First-principles data

| formula | space group | observed | theory | remark | result |
|---|---|---|---|---|---|
| SbAs | R3m | a = 4.066, c = 10.889 Å (single crystal, 295 K, single-crystal X-ray diffraction) | DFT-PBE | - | unit cell dimension a 4.103 angstrom; length of lattice vector c 11.043 angstrom |
| Tl2CeP2S7 | P21/c | - | rev-vdW-DF2 | - | unit cell dimension a 9.230 angstrom; cell parameter along the b axis 6.722 angstrom; length of lattice vector c 20.470 angstrom; β angle 108.00 deg |
| silver (Ag) | - | a = 4.077 Å (fcc, 293 K) | MS2 | - | unit cell dimension a 4.060 angstrom |
| Pt2Nd | No. 227 | a = 7.694 Å (diffraction) | LAK | - | unit cell dimension a 7.865 angstrom |
| pyrite FeS2 | Pa-3 | a = 5.42 Å (C2 (pyrite type), diffraction) | LAK | - | unit cell dimension a 5.983 angstrom |
| Th2Cu3K3S7 | No. 63 | - | DFT-PBEsol | - | unit cell dimension a 4.005 angstrom; cell parameter along the b axis 14.057 angstrom; length of lattice vector c 24.358 angstrom |
| iridium (Ir) | - | a = 3.838 Å (303 K) | HSE06+D3 | - | unit cell dimension a 3.787 angstrom |
| In4Ba5Te4S7 | No. 44 | a = 4.376, b = 39.11, c = 7.345 Å (293 K, diffraction, on the paper's own axes) | BEEF-vdW | - | unit cell dimension a 4.449 angstrom; cell parameter along the b axis 40.026 angstrom; length of lattice vector c 7.508 angstrom |
| EuCdGeSe4 | Ama2 | a = 10.752, b = 10.627, c = 6.674 Å (293 K, X-ray diffraction, on the paper's own axes) | r2SCAN0 | - | unit cell dimension a 10.838 angstrom; cell parameter along the b axis 10.713 angstrom; length of lattice vector c 6.697 angstrom |
| Mn2BaSb2 | No. 139 | a = 4.397, c = 14.33 Å (tetragonal ThCr2Si2-type, single crystal, 300 K, single-crystal XRD) | PBE+D3 | D3 may have made this false | unit cell dimension a 4.320 angstrom; length of lattice vector c 13.944 angstrom |
| antifluorite diberyllium boride | No. 225 | a = 4.661 Å (fluorite type) | DFT (LDA) | - | unit cell dimension a 4.506 angstrom |
| lutetium manganite (LuMnO3) | No. 185 | a = 6.046, c = 11.41 Å (hexagonal) | r2SCANh | - | unit cell dimension a 6.013 angstrom; length of lattice vector c 11.352 angstrom |